1. Pd5Au2Ag (space group Pbam), neutral Pd vacancy (site 2 of 3), 32-atom cell, from the pure elements: HSE06 (remark: doubtful: it includes the strain energy of another functional's geometry) defect formation energy 1.2 eV
2. tetragonal As₄Cu₄Ge₃SiZr₄ (space group No. 121): r2SCAN density 7.306 g/cm³, mean nearest-neighbor separation 2.602 Å, lattice parameter along the a axis 5.224 Å, lattice parameter c 19.40 Å, mean separation ⟨d⟩ between germanium and its 8 closest neighbors 2.736 Å, mean separation ⟨d⟩ between silicon and its 8 closest neighbors 2.729 Å
3. tetragonal Mo₄W₅(110) slab (space group No. 139), 13.3 Å film: r2SCAN vacuum work function 4.7 eV
4. orthorhombic As₂CaSrZn(010) slab (space group No. 36), 8.2 Å film: HSE06 calculated band-gap energy 1.0 eV
5. monoclinic BaF₈Sr₂Zn (space group No. 10), V(Sr)⁰, 36-atom cell, from the pure elements: PBEsol defect formation energy 12.2 eV
6. tetragonal Cu₆Ge₂Y (space group No. 123), Hᵢ⁰, 36-atom cell: r2SCAN N(E) within ~0.4 eV of EF 0.287 states/eV per atom
7. tetragonal AgAl₄Au₃La₂ (space group No. 115), Ag(Au)⁰ (5-fold site), 30-atom cell, from the pure elements: r2SCAN+SOC (remark: doubtful: it includes the strain energy of another functional's geometry) defect formation energy 1.4 eV
8. monoclinic Hf₂N₃Y₂(010) slab (space group No. 12), 8.4 Å film: r2SCAN+SOC (remark: doubtful: it includes the strain energy of another functional's geometry) surface energy σ 1.9 J m⁻²
9. FeIr₂Rh, (100)-cut slab, about 8 Å thick ({110} on the underlying tetragonal axes), with Co for the outermost Fe: HSE06 calculated band-gap energy 0.0 eV
10. trigonal GePd₂ (space group No. 157), In(Ge) (site 1 of 2), 1 in 9: r2SCAN N(E) within ~0.4 eV of EF 0.264 states/eV per atom
11. hexagonal MoN₃Ta₂(112̄0) slab (space group No. 187), 4.4 Å film: r2SCAN N(E) within ~0.2 eV of EF 0.740 states/eV per atom
12. monoclinic Ga₃In₃S₂Te₄ (space group No. 8), Zn(Ga) (site 2 of 3), 1 in 9: SevenNet-l3i5+D3(BJ) (machine-learned potential) ΔE_sub 0.2 eV
13. eta2-AlCu, Hg(Al) (next to 5 Al and 6 Cu), 1 in 15: mBEEF N(E) within ~0.4 eV of EF 0.193 states/eV per atom
14. tetragonal Rh₂SnY(100) slab (space group No. 139), 4.5 Å film: TM calculated band-gap energy 0.0 eV
15. rhombohedral Co₃IrSc₂ (space group No. 166), V(Sc)⁰, 24-atom cell: HSE06 N(E) within ~0.4 eV of EF 0.357 states/eV per atom, spin polarisation near the Fermi level -21.11 %, total magnetic moment per cell 18.55 Bohr magnetons, maximum spin magnetic moment on a single atom 2.050 Bohr magnetons
16. face-centered cubic iridium: r2SCAN lattice parameter along the a axis 3.844 Å, density 22.48 g/cm³, mean nearest-neighbor separation 2.718 Å, closest atom–atom distance 2.718 Å; vs measured: a = 3.84 Å, density 22.65 g/cm³ (fcc, 0 K)
17. CoFe₂Ni₂Pd, (100)-cut slab, about 11 Å thick (on the ordered crystal's own axes), with Mn for the outermost Ni: PBEsol mean nearest-neighbor separation 2.434 Å, thickness excluding van der Waals radii 10.19 Å, nearest-neighbour distance from a substitution site to the rest of the slab 2.471 Å
18. orthorhombic C₃Si₂Zr (space group No. 25), Hᵢ⁰, 24-atom cell, from the pure elements: PET-OMAD-S (machine-learned potential) defect formation energy -0.1 eV
19. monoclinic cuprous aluminum tetrabromide (space group No. 5): r2SCAN average volume per atom 29 Å^3/atom; vs measured: CuAlBr4 (P-42c): volume 29.04 Å³/atom (293 K, diffraction)
20. rhombohedral Al₅Mo (space group No. 167), In(Mo), 1 in 8: r2SCAN+SOC ΔE_sub 3.9 eV
21. MgRuGa, (110) film, about 14 Å thick, with Sn for the outermost Ga: PBEsol mean nearest-neighbor separation 2.584 Å, thickness excluding van der Waals radii 11.86 Å, nearest-neighbour distance from a substitution site to the rest of the slab 2.665 Å
22. cubic perovskite cesium cadmium trichloride: r2SCAN lattice parameter along the a axis 5.258 Å; vs measured: a = 5.2 Å (diffraction)
23. zinc-blende GaAs (space group F-43m): SCAN+rVV10 calculated width of the largest electronic gap close to EF 0.666 eV, calculated energy gap between occupied and unoccupied states 0.666 eV; vs measured: band gap 1.42 eV (zincblende, 300 K, spectroscopic ellipsometry)
24. Ag2InGaSeTe3 (space group P1): PBEsol+D3(BJ) (remark: doubtful: it includes the strain energy of another functional's geometry) Ag₂Ga₂SeTe₃–Ag₂In₂SeTe₃ mixing energy (C2 endmembers as reference) 1.342 meV atom⁻¹
25. B11 AuTi (space group No. 129): PBEsol+DMFT maximum long-time d-shell magnetic moment in the paramagnetic phase 0.099 Bohr magnetons, largest instantaneous d-shell magnetic moment 1.657 Bohr magnetons
26. rhombohedral BiF₆Ni (space group No. 148), Zn(Ni), 1 in 4: MS0 N(E) within ~0.4 eV of EF 0.159 states/eV per atom
27. orthorhombic Pt₅Ti(100) slab (space group No. 65), 5.8 Å film: HSE06 calculated band-gap energy 0.0 eV
28. rhombohedral HfN₄Ti₂Zr(112̄0) slab (space group No. 166), 7.8 Å film: r2SCAN surface energy σ 2.9 J m⁻²
29. trigonal AlMn₂O₆ (space group No. 162): PBEsol N(E) within ~0.2 eV of EF 0.480 states/eV per atom, spin polarisation near the Fermi level 100 %, Voigt–Reuss–Hill shear modulus 122.1 GPa, E_Hill 309.5 GPa, elastic stiffness constant C11 408.4 GPa, elastic stiffness constant C12 155.3 GPa
30. fluorite-type In₂Pt(311) slab, 7.7 Å film: r2SCAN+SOC N(E) within ~0.2 eV of EF 0.497 states/eV per atom
31. Cd3HgZn3S7 (space group R3m): r2SCAN+D3(BJ)-ATM calculated width of the largest electronic gap close to EF 1.084 eV, calculated energy gap between occupied and unoccupied states 1.084 eV
32. trigonal F₆HgLiRb (space group No. 149): HSE12s+SOC (remark: doubtful) calculated minimum direct band gap 0.717 eV